According to DFT-r2SCAN, FeSi-type rhenium monosilicide has a cohesive energy of 6.31 eV/atom.
Measurements on EuMnO3 (Pnma) find a bulk modulus of 170 GPa (orthorhombic perovskite, 300 K, synchrotron powder XRD in diamond anvil cell). According to HSE06+D3, Reuss's bound, as under hydrostatic pressure, orthorhombic europium manganite has a bulk elastic modulus of 165 GPa.
According to evGW0, K2NiF4-type Ba2ZrS4 (using the r2SCAN-rVV10 relaxed structure) has a computed energy band gap of 1.9 eV.
When Na3MoO4Cl (P4/nmm) is measured, the volume is 16.66 Å³/atom (296 K, diffraction). At the vdW-DF2 level, Na3MoO4Cl (P4/nmm) shows an average volume per atom of 17 Å^3/atom.